Formula; Symmetry; System; Functional; Result; experiment
tetragonal Ru2Ba3O7; I4/mmm; ruthenium-99 Mössbauer spectra; r²SCAN; "ruthenium isomer shift referenced to metallic ruthenium -0.38 mm/s; Ru quadrupole interaction eQV_zz -0.18 mm/s; Vzz(Ru) -2.36 ×10²¹ V/m²; EFG asymmetry (Ru) 0.00"; -
triclinic Mo3Fe2AgO12; P-1; -; HSE06; maximum absolute site-projected moment within Fe spheres 4.05 μB; ordered moment 4.62 μB (triclinic, alpha-NaFe2(MoO4)3 type, for Fe, 5 K, neutron powder diffraction)